Computed values

ordered Hf₀.₅Zr₀.₅H₂ in C2/m, #12 by PET-OMat-S (machine-learned potential) -> energy of formation -0.55 eV/atom
HfZrNbN3 in P3m1 by PBEsol -> energy of formation -1.67 eV/atom
LiAgBi₂O₆ in R3, #146 by r2SCAN+D4 -> energy of formation -1.01 eV/atom
CsSbO2 in C2/c by LDA (remark: doubtful: it includes the strain energy of another functional's geometry) -> energy of formation -1.74 eV/atom
ordered In₀.₅Al₀.₅Sb in R3m, #160 by PBE+D3 (remark: doubtful: it includes the strain energy of another functional's geometry) -> energy of formation -0.14 eV/atom
InScTe₃ in Cm, #8 by r2SCAN (remark: doubtful: it includes the strain energy of another functional's geometry) -> energy of formation -0.86 eV/atom
BVCGe in R3m, #160, sheet, 1 ML by PBE+D3(BJ) -> energy of formation 0.20 eV/atom
Zr₃Ta₂C₅ in R3̄m, #166 by r2SCAN (remark: doubtful: it includes the strain energy of another functional's geometry) -> energy of formation -0.98 eV/atom
Mg₂CoRhNi₄C₂ in I4/mmm, #139 by PBEsol -> energy of formation -0.18 eV/atom
YSc₂N₃ in P3̄m1, #164 by r2SCAN (remark: doubtful: it includes the strain energy of another functional's geometry) -> energy of formation -2.10 eV/atom
BaSrCoNiO5 in Pmmm by PBE -> energy of formation -1.72 eV/atom
WMoSSe₃ in Pmn2₁, #31, sheet, 1 ML by PET-OMat-S+D3(BJ) (machine-learned potential) -> energy of formation -0.61 eV/atom
SeS3 in P3121 by PBE+D3(BJ) -> energy of formation -0.04 eV/atom
W₅Mo in Cmmm, #65 by LDA (remark: doubtful: it includes the strain energy of another functional's geometry) -> energy of formation 0.03 eV/atom
Cd₂Zn₃S₄Se in R3m, #160 by LDA (remark: doubtful: it includes the strain energy of another functional's geometry) -> energy of formation -0.67 eV/atom
HfSnS₂Se₂ in P2/m, #10, sheet, 1 ML by PBE+D3(BJ) -> energy of formation -0.81 eV/atom
YAgTe₂ in P4̄2₁m, #113 by LDA (remark: doubtful: it includes the strain energy of another functional's geometry) -> energy of formation -0.90 eV/atom
Ga3AlIn2N6 in P31m by PBE+D3(BJ) (remark: doubtful: it includes the strain energy of another functional's geometry) -> energy of formation -0.51 eV/atom
LuCuNI in P3m1 by PET-OMAD-S (machine-learned potential) -> energy of formation -0.78 eV/atom
Al₂B₂PN₃ in P6̄m2, #187 by r2SCAN (remark: doubtful: it includes the strain energy of another functional's geometry) -> energy of formation 0.92 eV/atom
In2O3 in P21/m by SevenNet-0 (machine-learned potential) -> energy of formation -1.50 eV/atom; vs measured: In2O3 (Ia-3): formation enthalpy = -221.3 kcal/mol (298 K)
Mg₄Cd₄S₄Te₃Se in Imm2, #44 by PET-OMAD-S (machine-learned potential) -> energy of formation -0.81 eV/atom
ordered In₀.₅Ga₀.₅N in Cm, #8 by PET-MAD-S 1.6 (machine-learned potential) -> energy of formation -0.34 eV/atom
yavapaiite-type BaMoP₂O₈ by MS2 (remark: doubtful: it includes the strain energy of another functional's geometry) -> energy of formation -2.52 eV/atom
hexagonal CsCdBr₃ by PBE -> energy of formation -1.42 eV/atom; vs measured: formation enthalpy = -743 kJ/mol, or -1.54 eV/atom (powder, 298.1 K, solution calorimetry)
ordered Ge₀.₃Si₀.₇ in Imm2, #44 by PBEsol (remark: doubtful: it includes the strain energy of another functional's geometry) -> energy of formation 0.01 eV/atom
Cu4BiAsP2S4 in Pm by PBEsol -> energy of formation -0.17 eV/atom
CaCdCl₄ in C2/m, #12 by r2SCAN+D3(BJ) (remark: doubtful: it includes the strain energy of another functional's geometry) -> energy of formation -2.08 eV/atom
Nb₂CN in Imm2, #44 by PBE -> energy of formation -0.72 eV/atom
V₂Pt₅NiSi₈ in Pm, #6 by LDA (remark: doubtful: it includes the strain energy of another functional's geometry) -> energy of formation -0.56 eV/atom
TaNbW₂Se₈ in Pmm2, #25 by rev-vdW-DF2 -> energy of formation -0.69 eV/atom
VWSi₄ in C2/m, #12 by SevenNet-l3i5 (machine-learned potential) -> energy of formation -0.40 eV/atom